{"formula": "InS", "sg": "C2/m", "case": "+1% biaxial strain in the (001) plane", "xc": "r2SCAN+rVV10", "volume [Å³ per atom]": 23.4, "expt.": "unstrained InS (Pnnm): volume = 23.29 Å³/atom (diffraction)"}
{"formula": "hexagonal close-packed Ti", "case": "+0.5% biaxial strain in the (0001) plane", "xc": "GGA-PBE", "volume [Å³ per atom]": 17.4, "expt.": "unstrained Ti (P63/mmc): volume = 17.64 Å³/atom (diffraction)"}
{"formula": "body-centered cubic Ru", "xc": "revPBE", "volume [Å³ per atom]": 14.4, "expt.": "Ru (P63/mmc): volume = 13.57 Å³/atom (diffraction)"}
{"formula": "orthorhombic Sn2Co3Mn3", "sg": "Amm2", "case": "-2% biaxial strain in the (001) plane", "xc": "GGA-PBE", "volume [Å³ per atom]": 13.5}
{"formula": "trigonal ordered MoS0.75Se1.25", "sg": "P3m1", "xc": "rev-vdW-DF2", "volume [Å³ per atom]": 19.9}
{"formula": "monoclinic Al2GaN3", "sg": "Cm", "case": "+0.75% biaxial strain in the (010) plane", "xc": "PET-OMAD-S (machine-learned potential)", "volume [Å³ per atom]": 10.9}
{"formula": "Cd5SSe2Te2", "sg": "Imm2", "xc": "PET-MAD-S 1.6 (machine-learned potential)", "volume [Å³ per atom]": 24.5}
{"formula": "PbSiCSe", "sg": "R3m", "case": "at 2 GPa", "xc": "GGA-PBE", "volume [Å³ per atom]": 23.1}
{"formula": "hexagonal FeSb", "sg": "P63/mmc", "case": "no spin", "xc": "BLYP", "volume [Å³ per atom]": 18.2}
{"formula": "zincblende GaN", "sg": "F-43m", "case": "+3% uniaxial strain along [111]", "xc": "GGA-PBE", "volume [Å³ per atom]": 12.0, "expt.": "unstrained GaN (P63mc): volume = 11.52 Å³/atom (diffraction)"}
{"formula": "Pb6W2O10Br3Cl", "sg": "Amm2", "case": "+2% uniaxial strain along [001]", "xc": "PET-OMat-S (machine-learned potential)", "volume [Å³ per atom]": 20.4}
{"formula": "orthorhombic Ti2TaZrSi4", "sg": "Cmmm", "xc": "GGA-PBEsol", "volume [Å³ per atom]": 15.4}
{"formula": "rhombohedral ordered GaAl0.5In0.5O3", "sg": "R3", "xc": "GGA-PBEsol", "volume [Å³ per atom]": 10.2}
{"formula": "Al2InN3", "sg": "P-3m1", "case": "-1% biaxial strain in the (0001) plane", "xc": "PET-OMat-S (machine-learned potential)", "volume [Å³ per atom]": 9.8}
{"formula": "tetragonal ordered Sn0.25Si0.25Ge0.5", "sg": "P-4m2", "xc": "LAK", "volume [Å³ per atom]": 26.0}
{"formula": "TiO2(B)", "xc": "GFN1-xTB (tight binding)", "volume [Å³ per atom]": 10.6, "expt.": "TiO2 (P42/mnm): volume = 10.41 Å³/atom (diffraction)"}
{"formula": "monoclinic MgBaF2I2", "sg": "Cm", "xc": "RPBE", "volume [Å³ per atom]": 30.9}
{"formula": "hexagonal CuBa2Te3", "sg": "P-6", "xc": "SevenNet-0 (machine-learned potential)", "volume [Å³ per atom]": 48.0}
{"formula": "hexagonal CdRbBr3", "sg": "P63/mmc", "xc": "GGA-PBEsol", "volume [Å³ per atom]": 32.7}
{"formula": "tetragonal ordered GaSb0.5As0.5", "sg": "P-4m2", "xc": "PET-OMat-S (machine-learned potential)", "volume [Å³ per atom]": 26.8}
{"formula": "AuCuIn", "sg": "P63/mmc", "xc": "GGA-PBEsol", "volume [Å³ per atom]": 16.5}
{"formula": "trigonal B2NAs", "sg": "P3m1", "xc": "DFT-LDA", "volume [Å³ per atom]": 11.7}
{"formula": "trigonal CdSn2Se3", "sg": "P-3m1", "xc": "PET-OMAD-S (machine-learned potential)", "volume [Å³ per atom]": 25.0}
{"formula": "tetragonal ordered InSb0.5As0.5", "sg": "P-4m2", "xc": "PBEsol+D3(BJ)", "volume [Å³ per atom]": 30.9}